Computed values

Compound & Symmetry & Case & Theory & Remark & Result & expt. \\
\hline
monoclinic LiAgO$_{2}$ & C2/m & - & RPA@r2SCAN & - & E$_{f}$ -0.82 eV/atom & - \\
hexagonal ordered SrAg$_{3}$Al$_{1.5}$Ga$_{0.5}$ & P$\bar{6}$m2 & - & MACE-MPA-0 (machine-learned potential) & - & isotropic shear modulus μ (Hill approximation) 24.43 GPa; Young's modulus E in the Hill approximation 63.63 GPa; ω$_{max}$(Γ) of the simulation cell 259.1 cm⁻¹; energy of mixing ΔE$_{mix}$ (reference states: SrAg$_{3}$Ga$_{2}$ and SrAg$_{3}$Al$_{2}$, both in space group P6/mmm) -1.043 meV/atom; Voigt-Reuss-Hill Poisson ratio ν$_{VRH}$ 0.302; aggregate compressional wave velocity V$_{P}$ 3.708 km s⁻¹ & - \\
monoclinic Sb$_{2}$GeTe$_{4}$ & C2/m & - & LDA & - & volume 30.7 Å³/atom & - \\
monoclinic ScGaIn$_{2}$S$_{6}$ & Pm & - & PBEsol & - & Debye temperature Θ$_{D}$ from the average sound velocity 242.0 K & - \\
monoclinic YInSc$_{2}$Al$_{2}$N$_{6}$ & Cm & - & BEEF-vdW & - & volume 11.4 Å³/atom & - \\
orthorhombic KCd$_{2}$InSe$_{2}$S$_{2}$ & Fmm2 & - & rMS-RPBEl & doubtful: it relaxed to a cell whose proportions differ from the given one's by over 8% & average electron effective mass 0.17 m_e & - \\
cubic TiTaWCu & F$\bar{4}$3m & - & PBEsol & - & density of states within about 0.2 eV of the Fermi energy 0.899 states/eV per atom; Fermi velocity averaged over the Fermi surface 3.364 10⁵ m/s; isotropic shear modulus μ (Hill approximation) 65.59 GPa; Young's modulus E in the Hill approximation 177.4 GPa; elastic stiffness coefficient c$_{11}$ 256.5 GPa; elastic stiffness coefficient c$_{12}$ 172.4 GPa & - \\
L12 VIr$_{3}$ & - & 3 GPa & CHGNet 0.3.0 (machine-learned potential) & without LO-TO splitting & highest phonon wavenumber at q = 0 (without LO–TO splitting) 176 cm⁻¹ & - \\
PbGe4O9 & C2 & - & HSE06 & - & min. optical phonon freq. at Γ (imag. as negative) 54.26 cm⁻¹ & - \\
tetragonal RbNaS & P4/nmm & - & PET-MAD-S 1.6 (machine-learned potential) & - & volume 27.6 Å³/atom & volume = 27.78 Å³/atom (diffraction) \\
monoclinic Ag$_{4}$AuSn & C2 & -1.2% axial strain in the [001] direction & LDA & - & volume 17.2 Å³/atom & - \\
monoclinic ordered Zn$_{0.5}$Hg$_{0.5}$Se & Cm & - & TPSSh & - & volume 26.3 Å³/atom & - \\
rhombohedral ordered TiPtGe$_{0.5}$Si$_{0.5}$ & R3m & - & PET-OMAD-S (machine-learned potential) & - & min. optical phonon freq. at Γ (imag. as negative) 79.23 cm⁻¹ & - \\
monoclinic Ba$_{2}$N$_{2}$Br & C2/c & - & PBEsol+D3(BJ) & - & density of states within about 0.2 eV of the Fermi energy 0.479 states/eV per atom & - \\
ZrPtPdZn & F-43m & - & PBEsol+DMFT & - & largest lasting magnetic moment of any d shell in the paramagnetic regime 0.023 Bohr magnetons; maximum equal-time d-shell moment 0.729 Bohr magnetons; quasiparticle mass renormalisation 1.006 & - \\
monoclinic Cs$_{2}$HfCl$_{4}$Br$_{2}$ & C2/m & - & HSE06 & - & computed bandgap 5.04 eV & - \\
monoclinic ZnAt$_{2}$ & C2/c & - & DD-RSH-CAM & - & computed bandgap 3.86 eV & - \\
monoclinic Ca$_{4}$Rh$_{2}$NiPdZn$_{2}$ & Cm & - & SevenNet-0 (machine-learned potential) & - & E$_{f}$ -0.50 eV/atom & - \\
tetragonal ordered Sr$_{0.25}$Ca$_{0.75}$S & P4/mmm & +1.5% axial strain in the [110] direction & r2SCAN+D3(BJ) & - & volume 24.1 Å³/atom & - \\
tetragonal Zr$_{4}$AgGa & I422 & - & HISS & - & volume 20.9 Å³/atom & - \\
rhombohedral KPF$_{6}$ & R$\bar{3}$ & - & r2SCAN & - & cell parameter along the c axis 7.026 Å; density 2.949 g/cm3; ⟨d$_{NN}$⟩ 1.772 Å & KPF6 (phase not stated): density = 2.55 g/cm³ (298 K) \\
monoclinic Pd$_{3}$AlGa$_{2}$O$_{6}$ & C2/m & - & HSE06 & - & density of states within about 0.4 eV of the Fermi energy 0.079 states/eV per atom; energy of mixing ΔE$_{mix}$ (reference states: PdGaO$_{2}$ and PdAlO$_{2}$, both in space group R$\bar{3}$m) 4.251 meV/atom & - \\
tetragonal ordered Mg$_{0.5}$Zn$_{0.5}$BeSe$_{2}$ & P$\bar{4}$2m & - & r2SCAN & - & E$_{f}$ -0.99 eV/atom & - \\
Mg5CdPt4Au2 & I4/mmm & at 5 GPa & PBEsol & - & min. optical phonon freq. at Γ (imag. as negative) 67.48 cm⁻¹ & - \\